DFT results

Li3MgZrNb3W4O24 (Pmm2) | r2SCAN | magnetic moment: 0.00 μB per atom
HfGeI₆ (R3) | Meep, on r²SCAN with the gap of HSE06 | wire-grid polarizer extinction ratio at 193 nm: 23.1 dB | WGP transmittance at 193 nm: 28 %
GaO (Pbca), temperature: 300, bands: hse06, carriers: electrons, doping: 19 | perturbation theory (r²SCAN) | ε_inf specified in the AMSET settings: 4.2
half-Heusler MgLiAs | r2SCAN | calculated energy band gap: 1.95 eV
K2CdZn2GeTe6 (C2/c), (11-3) surface | r2SCAN (remark: perhaps lowered by a distortion) | surface energy γ: 0.28 J/m2
LiAsSe₂ (Cc) | HSE06 with spin-orbit coupling | calculated energy band gap: 1.08 eV; vs measured: band gap 1.11 eV (powder)
BiSc₄S₂ (Cmcm) | the Boltzmann equation for a metal (r²SCAN, scaled by Ziman's formula, with PBEsol's spin-orbit correction) | phonon-limited resistivity at 77 K from the Ziman formula (r2SCAN, including any spin-orbit correction): 12.07 μΩ·cm
LiAsTe2 (R-3) | r2SCAN | cell volume per atom: 30.3 Å^3/atom